We ran r2SCAN+rVV10 on BiAl₂O₅ [P2₁/m] and found that its mean atomic volume is 11.0 Å^3/atom.
When K₈Os₃Nb₅O₂₄ [Pm3̄m] is calculated with r²SCAN, the mean atomic volume is 12.4 Å^3/atom.
We ran r2SCAN+rVV10 on Zn₂(CO₃)S [Pccn] and found that its E_f is -1.36 eV per atom.
When MnCuPo2 [P4/nmm] is calculated with r²SCAN, the maximum local magnetic moment is 4.13 μB, the magnetization is 0.00 T, the magnitude of the spin polarization at the Fermi level is 0.00 % and the energy of the lowest non-ferromagnetic order relative to the ferromagnetic state is -377 meV per magnetic atom.
We ran r²SCAN on the Nb₈Mn₁₂Be₃Al(201̄) surface [P2/m] and found that its surface energy σ is 2.51 J m⁻².
We ran r²SCAN on the BiVTcO₆(011̄) surface [P1] (remark: may be polar) and found that its surface energy σ is 0.77 J m⁻².
We ran r²SCAN on the C11b NbSi₂(103) surface and found that its surface energy σ is 1.82 J m⁻².
We ran r²SCAN on Mn₂RuO₆ [P4₂/mnm] and found that its net magnetic moment μ is 0.44 μ_B/atom.
We ran r2SCAN+U on Y₂O₃ [Pnma] (non-spin-polarized) and found that its mean atomic volume is 14.1 Å^3/atom. In the lab, Y2O3 (Ia-3) shows a volume of 14.81 Å³/atom (diffraction).
We ran r²SCAN on Cs₄PtAu₂ [I4̄2d] and found that its E_f is -0.25 eV per atom.
We ran r²SCAN on Mn9Si7N16 [P-4] and found that its E_f is -0.96 eV per atom.
When the CoNi₆Ga(112) surface [P4/mmm] is calculated with r²SCAN, the surface energy σ is 2.01 J m⁻².
We ran r2SCAN+rVV10 on the (100) surface of KVH3 [Pm-3m] and found that its surface energy σ is 0.77 J m⁻².
We ran r²SCAN on Lu2Ta3ReRu9Sn5 [I-4m2] and found that its net magnetic moment μ is 0.00 μ_B/atom.
When Sr₃WCr₂MnCu₂ [Cmcm] is calculated with r²SCAN, the net magnetic moment μ is 0.00 μ_B/atom.
We ran r2SCAN+U on MnIr₂O₅ [P6₃/mmc] and found that its E_f is -1.06 eV per atom.